Q: What does DFT (LDA) give for PdS (P63/mmc, hexagonal)?
A: The lowest optical phonon at the zone centre (negative if imaginary) is 97.33 cm⁻¹.

Q: What does PET-MAD-S 1.6 (machine-learned potential) give for Na9NTe3 (Pm-3m, cubic)?
A: The energy of formation is -0.75 eV per atom.

Q: What does DFT-HSE06 give for KGeBi (P63mc, hexagonal) (remark: doubtful: it includes the strain energy of another functional's geometry)?
A: The energy of formation is -0.19 eV per atom.

Task: estimate the MACE-MPA-0 (machine-learned potential) result for Ti2ScN (R-3m).
Answer: volume 15.0 Å³ per atom

Task: estimate the DFT-PBEsol result for Pt7ScCa2P3 (I-4m2, tetragonal).
Answer: density of states within about 0.4 eV of the Fermi level 0.305 states/eV per atom

Q: What does HSE06+D3(BJ) give for NaCl-type CdSe?
A: The energy of formation is -0.64 eV per atom.
As measured, CdSe (P63mc) has a formation enthalpy of -140 kJ/mol, or -0.75 eV/atom (298 K, thermochemical tables).

Q: What does DFT-PBEsol give for GaY3O (Pm-3m, cubic)?
A: The bulk modulus is 93 GPa.

Task: estimate the mBJ result for AgScO2 (P63/mmc, hexagonal).
Answer: mean electron mass 0.67 electron masses

Task: estimate the DFT-r2SCAN result for Ag3PSe4 (Pmn21).
Answer: volume 24.3 Å³ per atom

Task: estimate the DFT-PBEsol result for Zn4SeSTe2 (Aem2).
Answer: elastic Debye temperature 259.2 K

Q: What does HSE06+D3 give for SnGeO3 (P21/m, monoclinic)?
A: The calculated band gap is 2.82 eV.

Q: What does SCAN+rVV10 give for Ti2In2O7 (C2/m, monoclinic)?
A: The energy of formation is -2.70 eV per atom.

Q: What does SevenNet-l3i5 (machine-learned potential) give for SnBePb2Te4 (P2/m, monoclinic)?
A: The energy of formation is -0.18 eV per atom.

Q: What does optPBE-vdW give for FeYb2H6 (Fm-3m, cubic)?
A: The mean electron mass is 1.05 electron masses.

Q: What does DFT (LDA) give for B2 MoW (-1% biaxial strain in the (001) plane)?
A: The calculated band gap is 0.00 eV.

Q: What does optPBE-vdW give for AuLaSe2 (Pc, monoclinic)?
A: The calculated smallest direct gap is 2.032 eV.

Q: What does GFN1-xTB (tight binding) give for B5N4As (Imm2, orthorhombic)?
A: The volume is 7.3 Å³ per atom.

Task: estimate the DFT-HSE06 result for WMoNb2V4Te16 (Amm2, orthorhombic).
Answer: density of states within about 0.4 eV of the Fermi level 0.289 states/eV per atom, spin polarisation near the Fermi level 23.44 % and largest spin moment on one atom 1.678 μB

Task: estimate the DFT-PBEsol result for MoLi2F6 (P312, trigonal).
Answer: density of states within about 0.2 eV of the Fermi level 0.858 states/eV per atom, spin polarisation near the Fermi level 100 % and largest spin moment on one atom 1.679 μB

Task: estimate the HSE06@PBE result for LiHTe (Pmc21, orthorhombic).
Answer: calculated smallest direct gap 2.731 eV

Q: What does MS2 give for Ga7Pd3 (Im-3m, cubic) (remark: doubtful)?
A: The density of states within about 0.4 eV of the Fermi level is 0.275 states/eV per atom.

Task: estimate the DFT-PBEsol result for AuZrF6 (Fm-3m, cubic).
Answer: calculated band gap 0.00 eV

Q: What does DFT (LDA) give for UPt2P2 (P4/nmm)?
A: The calculated band gap is 0.00 eV.

Task: estimate the PBEsol+DMFT result for PtCo3 (P-6m2, hexagonal).
Answer: largest lasting moment of a d shell in the paramagnet 1.008 μB, largest instantaneous moment of a d shell 1.692 μB and mass enhancement of the quasiparticles 2.473